DFT-PBE gives MgHfSi2O7 in C2 (-1.2% equibiaxial strain in (010)) a conduction-band effective mass of 0.68 m_e. DFT-PBEsol gives Pb3Ti2SnO9 in P4mm (-2.4% equibiaxial strain in (001)) an average volume per atom of 13.3 Å^3/atom. DFT (r2SCAN) gives Zr3TiO8 in Amm2 a unit cell dimension a of 3.559 Å, a lattice constant b of 7.085 Å, a cell parameter along the c axis of 10.46 Å, a mass per unit volume of 5.662 g/cm^3, a ⟨dNN⟩ of 2.007 Å and a minimum first-shell distance around O of 1.934 Å. non-SCC DFTB (tight binding) gives SiO2 in Ima2 (+1.5% biaxial strain in the (100) plane) an average volume per atom of 17.1 Å^3/atom. Measurements on unstrained SiO2 (P3121) find a volume of 12.56 Å³/atom (diffraction). PBE+D3 predicts that aluminum antimonate in P3_121 (-1.5% equibiaxial strain in (0001)) has an average volume per atom of 14.4 Å^3/atom. hybrid DFT (HSE06) gives Eu2STe in P4/mmm a maximum local spin moment of 6.722 Bohr magnetons. DFT-PBEsol predicts that perovskite barium stannate (+2% biaxial strain in (111), no Poisson relaxation) has an elastic strain energy of 11.79 meV per atom and an average in-plane stress (σxx + σyy)/2 (tensile > 0) of 6.646 GPa. PBE+D3(BJ) gives orthorhombic silicon disulfide in Ibam (at 4 gigapascals) (remark: without LO-TO splitting) a highest-frequency Γ mode without LO–TO splitting of 629 cm⁻¹. In experiments on SiS2 (bulk chain structure of edge-sharing tetrahedra, Ibam) at ambient pressure, the highest zone-centre phonon is 630 cm⁻¹ (Raman). PET-OMat-S (machine-learned potential) predicts that WMo3 in P2/m has a lowest optical phonon frequency at Γ (imaginary shown as negative) of 133.6 cm⁻¹. SevenNet-0 (machine-learned potential) gives Ti3CrMo2N6 in P-6 (+1.5% biaxial strain in the (0001) plane, other dimensions held) an elastic strain energy of 6.503 meV per atom and an average in-plane stress (σxx + σyy)/2 (tensile > 0) of 6.398 GPa. PET-OMat-S+D3(BJ) (machine-learned potential) predicts that Sc2GaAl2Sb5 in Cc has an average volume per atom of 31.1 Å^3/atom. r²SCAN+rVV10 gives γ-indium monoselenide a calculated band-gap energy of 0.67 eV. Experiment gives it a band gap of 1.22 eV (modulated reflectance at room temperature). GFN1-xTB (tight binding) gives PbSi5N8 in Pm a lowest optical phonon frequency at Γ (imaginary shown as negative) of 70.28 cm⁻¹. WC gives InGa3N4 in P3m1 a conduction-band effective mass of 0.11 m_e. DFT (r2SCAN) predicts that a 2D slab of Ga6TeSe2S3 (uniaxially strained by +0.8% along a shortest lattice vector) (remark: doubtful) has a harmonic mean of the directional hole effective masses of 2.592 m_e. rev-vdW-DF2 predicts that Ge4STe3 in Pm (+4.5% biaxial strain in (010), no Poisson relaxation) (remark: doubtful) has a conduction-band effective mass of 0.52 m_e.